Crystal  Space group  Case  Theory  Remark  Result  lab value
L12 ScAl3  Pm-3m  -  DFT-LDA  -  density of states within about 0.4 eV of the Fermi level 0.316 states/eV per atom  -
Ti₂VB₆  R-3m  -  GGA-PBEsol  -  density of states within about 0.4 eV of the Fermi level 0.270 states/eV per atom; shear modulus (Hill average) 260.4 GPa; Young's modulus (Hill average) 594.1 GPa; highest zone-centre vibration of the computed cell 932.5 cm⁻¹; energy of mixing from TiB2 and VB2 in the P6/mmm structure 4.640 meV/atom; Poisson's ratio (Hill average) 0.141  -
Zr₂ScB₆  R-3m  -  GGA-PBE  -  density of states within about 0.4 eV of the Fermi level 0.182 states/eV per atom  -
CaCd  R-3m  -  optB88-vdW  -  density of states within about 0.4 eV of the Fermi level 0.681 states/eV per atom  -
TiNbC2  P4/nmm  2 + 2 superlattice  GGA-PBEsol  -  density of states within about 0.4 eV of the Fermi level 0.298 states/eV per atom  -
elemental rhodium  Fm-3m  -  AM05  -  density of states within about 0.4 eV of the Fermi level 1.349 states/eV per atom  -
hexagonal titanium diboride  -  -  GGA-PBEsol  -  density of states within about 0.4 eV of the Fermi level 0.130 states/eV per atom; shear modulus (Hill average) 269.6 GPa; Young's modulus (Hill average) 604.4 GPa; elastic constant C11 676.0 GPa; elastic constant C12 71.69 GPa; elastic constant C13 110.5 GPa  shear modulus = 241 GPa (ceramic, ultrasonic velocity), Young's modulus = 560 GPa (298 K), C11 = 671 GPa (hexagonal), C12 = 48.98 GPa (single crystal, 300 K), C13 = 95.25 GPa (single crystal, 300 K)
SrLaBi  Imm2  -  GGA-PBEsol  -  density of states within about 0.4 eV of the Fermi level 1.070 states/eV per atom; energy of mixing from Sr2Bi and La2Bi in the I4/mmm structure 111.1 meV/atom  -
TaNbC₂  P4/mmm  -  GGA-PBEsol  doubtful  density of states within about 0.4 eV of the Fermi level 0.330 states/eV per atom  -
Ir₃Pt  Pm-3m  -  DFT-LDA  -  density of states within about 0.4 eV of the Fermi level 1.216 states/eV per atom  -
Y₃PbS₄  Pm-3m  -  DFT-LDA  -  density of states within about 0.4 eV of the Fermi level 0.411 states/eV per atom; shear modulus (Hill average) 45.65 GPa; Young's modulus (Hill average) 118.0 GPa; highest zone-centre vibration of the computed cell 268.9 cm⁻¹; energy of mixing from YS and PbS in the Fm-3m structure 105.2 meV/atom; Poisson's ratio (Hill average) 0.292  -
Cr  Im-3m  -  LAK  -  density of states within about 0.4 eV of the Fermi level 0.624 states/eV per atom  -